With WC, we obtain for a two-dimensional structure of WSTe [P63mc, hexagonal] (2 layers) (remark: doubtful) an IP of 3.15 eV.

Calculations on Bi2ZnAlCu12 [P-6m2, hexagonal] with PBEsol yield an E_f of 0.09 eV atom⁻¹.

Calculations on the (100) surface of InBi [P4/nmm] (9.9 Å film) with PW91 (remark: doubtful) yield a DOS within ~0.2 eV of EF of 0.379 states/eV per atom.

Calculations on Sn2CuAu(11-20) surface [P-3m1, trigonal] (8.5 Å film) with PBEsol yield a DOS within ~0.2 eV of EF of 0.431 states/eV per atom.

Calculations on a neutral Te vacancy defect (VTe) (site 2 of 2) in SnGe2SeTe2 [Cm, monoclinic] (24-atom cell, from the pure elements) with r2SCAN yield a defect formation energy of 1.96 eV.

With PBEsol, we obtain for LiSbSe2 [I41/amd] a calculated band gap of 0.00 eV.

With HSE06, we obtain for a substitutional Si impurity at the Sb site (SiSb) in a sheet of BiSbTe3 (under +0.8% of biaxial strain in its plane, 14.3% Si) an IP of 5.30 eV.

With PBEsol, we obtain for the (11-20) surface of Si2GeSn [P3m1] (8.1 Å film, hydrogen-capped) an E_vac − E_CBM of 3.36 eV.

Calculations on a neutral Cd vacancy in CdZn5 [P-6m2] (24-atom cell) with r2SCAN yield a DOS within ~0.4 eV of EF of 0.255 states/eV per atom.

With rev-vdW-DF2, we obtain for antiperovskite Ca3NP [Pnma, orthorhombic] a calculated band gap of 1.16 eV.

With revPBE+D3(BJ), we obtain for the (010) surface of AgCuS [Cmcm] (13.5 Å film) an IP of 4.67 eV.

Calculations on ellisite (Tl3AsS3) with PBEsol yield an average volume per atom of 25.7 Å³ per atom. Measurements on it find a volume of 26.41 Å³/atom (diffraction).

Calculations on Hf3SSe5 [Cm, monoclinic] with PET-OMat-S+D3(BJ) (machine-learned potential) yield an average volume per atom of 23.9 Å³ per atom.

Calculations on Ti2SiGe [C2/m, monoclinic] with r2SCAN yield a DOS within ~0.4 eV of EF of 0.537 states/eV per atom.

Calculations on antifluorite dimagnesium plumbide(110) surface (19.6 Å film) with r2SCAN yield an IP of 3.73 eV.

With PBE, we obtain for face-centered cubic elemental silver an average volume per atom of 17.8 Å³ per atom. Experimentally, it has a volume of 16.87 Å³/atom (diffraction).

With PBEsol, we obtain for VNb(010) surface [Cmmm, orthorhombic] (4.6 Å film) a DOS within ~0.2 eV of EF of 1.478 states/eV per atom.

Calculations on CdZn3O4 [P-43m, cubic] with AM05 yield an average volume per atom of 12.7 Å³ per atom.

Calculations on Si2GeC [P-4m2] with PBEsol yield an average volume per atom of 14.9 Å³ per atom.

Calculations on Co2NiSi6 [I4/mmm] with PBEsol yield a DOS within ~0.2 eV of EF of 0.256 states/eV per atom.

With PBE, we obtain for the neutral H interstitial (H_i) in platinum ditelluride [P-3m1, trigonal] (27-atom cell, Pt-rich) a defect formation energy of 0.83 eV.

Calculations on hcp metallic lithium(0001) surface (5.0 Å film) with PBEsol yield a mean distance to the closest neighbouring atom of 2.915 angstrom, a film thickness (nucleus to nucleus) of 2.322 angstrom and a min. internuclear distance of 2.915 angstrom.

With PBE, we obtain for a substitutional P impurity at the O site (PO) (site 3 of 8) in Ti2ZrHfO8 [Pm, monoclinic] (1 in 16) a lattice parameter a of 5.950 angstrom, a b lattice parameter of 3.897 angstrom, a unit-cell parameter c of 9.306 angstrom, an average nearest-neighbor distance at the 2-coordinate dopant site of 2.531 angstrom and a change in cell volume per atom of -5.338 %.

Calculations on a sheet of As [Cmce] (2 layers) with LDA (remark: doubtful: the gap is so narrow that the bands may be crossed or inverted) yield a calculated band gap of 0.14 eV. In the lab, bulk As (Cmce) shows a band gap of 0.29 eV (quoted from a scanning tunnelling study).

Calculations on Bi2P2Te3 [C2/m, monoclinic] with AM05 yield a DOS within ~0.4 eV of EF of 0.298 states/eV per atom.

With PET-MAD-S 1.6 (machine-learned potential), we obtain for Ti3CN2 [Cmmm, orthorhombic] a modulus of rigidity (Hill average) of 168.0 GPa, a Young's modulus (Voigt–Reuss–Hill average) of 412.4 GPa, a νH of 0.228, a vL (polycrystal) of 9.569 km/s, a polycrystalline transverse sound velocity of 5.683 km/s and an elastic Debye temperature θD of 876.4 K.

Calculations on molybdic oxide [P6/mmm, hexagonal] with PET-OMat-S (machine-learned potential) yield an average volume per atom of 15.2 Å³ per atom. In the lab, MoO3 (Pnma) shows a volume of 12.68 Å³/atom (diffraction).

With PET-OMAD-S (machine-learned potential), we obtain for WTiAsP [Imm2, orthorhombic] a lowest Γ-point phonon frequency excluding acoustic modes (imaginary reported as negative) of 150.7 cm^-1.

With LDA, we obtain for MgBeO2(11-20) surface [P3m1, trigonal] (6.1 Å film) (remark: doubtful: it includes the strain energy of another functional's geometry) a specific surface energy of 0.85 J/m2.

With PBE, we obtain for chromium disilicide(110) surface [I4/mmm, tetragonal] (13.1 Å film) (remark: doubtful) a DOS within ~0.2 eV of EF of 0.580 states/eV per atom.

Calculations on NaSbTe2(11-20) surface [R-3m, rhombohedral] (4.4 Å film) with PBE0@PBE yield a calculated band gap of 2.66 eV. Experimentally, bulk NaSbTe2 (alloy, Fm-3m) has a band gap of 0.47 eV.

Calculations on SnZr2TiS8 [C2/m, monoclinic] with PBEsol yield an E_f of -1.18 eV atom⁻¹.